Computed values

Formula & Space group & Method & Calculated band gap [eV] & measured \\
\hline
Na$_2$CrO$_3$ & Fddd & r2SCAN & 0.68 & - \\
Cs$_3$RbSn$_4$ & Cc & HSE06 & 1.46 & - \\
BaThBr$_6$ & C2/c & r2SCAN+rVV10 & 4.21 & - \\
AuTlP & C2/m & HSE06 & 0.00 & - \\
BaZnSiS4 & Ama2 & r2SCAN+rVV10 & 3.23 & - \\
Li2MgBr4 & Cmmm & HSE06 & 5.85 & - \\
Lu$_6$MgNi$_2$ & Immm & r2SCAN & 0.00 & - \\
SrMn$_3$O$_4$ & P2$_1$/m & r2SCAN+U & 1.23 & - \\
NaAg$_3$Te$_2$ & P$\bar{3}$m1 & HSEsol & 1.73 & - \\
GaAlO$_3$ & R$\bar{3}$ & HSE06 & 6.05 & GaAlO3 (alloy, R-3c): band gap = 6.45 eV (film, XPS energy-loss onset) \\
Fe$_3$Se$_5$S & P2/m & r2SCAN & 0.76 & - \\
YIr2Be2 & I4/mmm & r2SCAN & 0.00 & - \\